Computed values

Formula, Symmetry, Case, Theory, Remark, top zone-centre optical mode [cm^-1], observed
CaPd2PAs, "I4mm, #107", -, DFT (PBEsol), without LO-TO splitting, 349, -
WTeCl4, P-1, -, HSE06+D3(BJ), without LO-TO splitting, 387, -
Ca3SiO, Imma, -, hybrid DFT (HSE06), without LO-TO splitting, 388, -
Pt6AuMn, "Fm-3m, #225", -, DFT (PBEsol), not the ground state; without LO-TO splitting, 202, -
MgY3C, "Pm-3m, #221", "+3% strain along [110], no Poisson relaxation", DFT (r2SCAN), without LO-TO splitting, 282, -
KBa2AgBr6, "R3, #146", -, DFT (PBEsol), without LO-TO splitting, 141, -
Ba2Sc2O5, "P4/mmm, #123", under an applied pressure of 3 GPa, hybrid DFT (HSE06), without LO-TO splitting, 763, -
Ge5Si2C, "P3m1, #156", -, SevenNet-0 (machine-learned potential), without LO-TO splitting, 676, -
W2AuPd3, "Pmm2, #25", uniaxial [001] strain of +1.6%, EAM (force field), without LO-TO splitting, 176, -
KSnAlF6, "P1, #1", -, PET-MAD-S 1.6+D3(BJ) (machine-learned potential), doubtful; without LO-TO splitting, 643, -
Ba2LaTaO6, "R-3, #148", -, DFT (r2SCAN), without LO-TO splitting, 785, -
Ba2LaNbO6, C2/m, +2% uniaxial strain along [100], hybrid DFT (HSE06), without LO-TO splitting, 775, -
AlB2-type ScZn2, -, (0001) in-plane biaxial strain of -1%, PET-OMat-S (machine-learned potential), without LO-TO splitting, 222, -
Cd3ZnS2Se2, "R3m, #160", -, Stillinger-Weber (force field), without LO-TO splitting, 419, -
K2NiF4-type Rb2MgF4, I4/mmm, "+3% uniaxial strain along [100], other dimensions held", DFT (r2SCAN), without LO-TO splitting, 438, -
SrSnF6, "P312, #149", sheared by +5.4% between the [11-20] and [1-100] axes, DFT (r2SCAN), without LO-TO splitting, 589, -
FeSi-type PtAl, -, (111) in-plane biaxial strain of +1.6%, hybrid DFT (HSE06), without LO-TO splitting, 343, -
Fe2P2O7, "C2/m, #12", -, DFT (PBEsol), without LO-TO splitting, 1124, -
CuGa3P2S2, "P-4m2, #115", -, hybrid DFT (HSE06), without LO-TO splitting, 396, -
BaLiCuSi, "R3m, #160", -, PET-MAD-S 1.6 (machine-learned potential), without LO-TO splitting, 432, -
AlSb, -, uniaxial [111] strain of -2%, DFT (PBEsol), without LO-TO splitting, 318, unstrained AlSb (F-43m): highest zone-centre phonon 319 cm⁻¹ (infrared reststrahlen reflectivity)
YbNi4Cd, "F-43m, #216", (111) in-plane biaxial strain of -3%, DFT (PBEsol), without LO-TO splitting, 352, -
InGaAl2P2Sb2, "P2, #3", (001) in-plane biaxial strain of -1.2%, PET-OMat-S (machine-learned potential), without LO-TO splitting, 373, -
1T-PdSe2, -, under an applied pressure of 10 GPa, DFT (r2SCAN), without LO-TO splitting, 242, "PdSe2 (orthorhombic puckered pentagonal layered, Pbca) at ambient pressure: highest zone-centre phonon 271.5 cm⁻¹ (300 K, Raman)"